Simulation summary

Na2BiSbO6 (R3) / PBE+D3(BJ) (remark: doubtful: it includes the strain energy of another functional's geometry) / ΔHf: -1.38 eV/atom
Ba2FeI6 (Fm-3m) / SevenNet-l3i5 (machine-learned potential) / V/N: 37.7 A^3/atom
L12 Pt3Zn (Pm-3m) / PBE+rVV10L / ΔHf: -0.32 eV/atom
hexagonal VWC2 (P-6m2, hexagonal), +2.25% shear, axes [1-100] and [0001] / DFT-PBE / Fermi-level density of states: 0.532 states/eV per atom / average band velocity magnitude at EF: 4.716 10⁵ m/s
TiCoSi (Pnma), -3% uniaxial strain along [010] / PET-MAD-S 1.6 (machine-learned potential) / E_strained − E_unstrained: 5.594 meV atom⁻¹ / axial stress under uniaxial loading (tensile positive): -4.637 GPa
ordered W0.5Mo0.5Se2, 2D sheet, +1.5% in-plane uniaxial strain perpendicular to the shortest lattice vector, other dimensions fixed / PET-MAD-S 1.6 (machine-learned potential) / E_strained − E_unstrained: 2.416 meV atom⁻¹ / 2D uniaxial stress σ (positive in tension): 1.616 N/m
EuMg2Sb2 (P-3m1) / DFT-PBE / ρ: 4.987 g/cm³ / average distance from each atom to its closest neighbor: 2.966 Å / a-axis lattice constant: 4.724 Å / cell parameter along the c axis: 7.651 Å / mean distance between the europium site and the 6 closest atoms: 3.326 Å; vs measured: a = 4.695, c = 7.724 Å (diffraction)
cubic cobalt (Im-3m, cubic) / DFT-PBEsol / density of states within about 0.2 eV of the Fermi energy: 1.488 states/eV per atom / average band velocity magnitude at EF: 3.160 10⁵ m/s / spin polarization around the Fermi energy: -80.59 % / largest single-site spin moment (m_max): 1.700 μ_B; vs measured: Co (Im-3m): ordered moment 1.7 μB (film, for Co)